Calculated properties

According to DFT-LDA, Ti₂GeN (R3̄m, No. 166) has a density of states within about 0.2 eV of the Fermi energy of 0.650 states/eV per atom and a Fermi velocity averaged over the Fermi surface of 3.888 10⁵ m/s.
According to r2SCAN+D3(BJ), Sb₂Si₃S₉ (P6₃/m, No. 176) (+1% (0001) biaxial strain) has a harmonic mean of the directional hole effective masses of 2.326 mₑ, an E(ε) − E(0) of 0.772 meV atom⁻¹ and a mean in-plane stress (negative in compression) of 0.528 GPa.
At the evGW@r2SCAN level, orthorhombic-I ZrO2 (Pbca) (+1.5% shear strain between [010] and [001]) shows a computed bandgap of 5.69 eV. In the lab, ZrO2 (phase not stated) shows a band gap of 5.8 eV (gate oxide).
At the DFT (PBEsol) level, alpha-Y₂Si₂O₇ (P1̄, No. 2) (uniaxially strained by -0.5% along [001]) shows a V/N of 11.8 Å³ per atom. Measurements on unstrained Y2Si2O7 (P-1) find a volume of 11.89 Å³/atom (diffraction).
At the HSE06 hybrid DFT level, InPd₄Ni (Cmmm, No. 65) shows a computed bandgap of 0.00 eV.
According to rev-vdW-DF2, Zr3S2Te4 (P3m1) has an E_form of -1.16 eV atom⁻¹.
According to HSE06 hybrid DFT, Be₂Hg₂MgSe₅ (I4̄m2, No. 119) has a computed bandgap of 1.70 eV.
At the MACE-MPA-0 (machine-learned potential) level, ZrNbVN3 (Imm2) (remark: without LO-TO splitting) shows a highest Γ-point phonon frequency of 497 1/cm.
At the SevenNet-l3i5+D3(BJ) (machine-learned potential) level, Sr2AlNbO6 (P4/mmm) shows an E_form of -2.99 eV atom⁻¹.
At the MACE-MPA-0 (machine-learned potential) level, Ag₁₀TiHf (I4/mmm, No. 139) (uniaxially strained by +1% along [001]) shows an E(ε) − E(0) of 0.197 meV atom⁻¹ and a uniaxial stress σ (positive in tension) of 0.349 GPa.
At the SOGGA11 level, C₁₂H₈AgN₅O₃ (C2, No. 5) (at a pressure of 4.5 GPa) shows a computed direct gap E_g,dir of 1.228 eV.
At the r2SCAN meta-GGA level, Ag₂SiTe₃ (Cc, No. 9) shows an electron effective mass of 0.10 mₑ.
At the HSE06 hybrid DFT level, OsKF₆ (R3̄, No. 148) (remark: doubtful: it includes the strain energy of another functional's geometry) shows an E_form of -2.23 eV atom⁻¹.
According to DFT (PBEsol), LaSc3Co4Ge2Si2 (I4mm) (-3% biaxial strain in the (001) plane, other dimensions held) has a density of states within about 0.4 eV of the Fermi energy of 0.788 states/eV per atom, an E(ε) − E(0) of 24.38 meV atom⁻¹ and a mean in-plane stress (negative in compression) of -8.759 GPa.
According to DFT (PBEsol), BiSnInMg (P4mm, No. 99) (remark: without LO-TO splitting) has a highest Γ-point phonon frequency of 190 1/cm.
At the mBJ level, chalcopyrite GaCuS₂ shows a computed direct gap E_g,dir of 1.504 eV. Measurements on it find a band gap of 2.43 eV (chalcopyrite).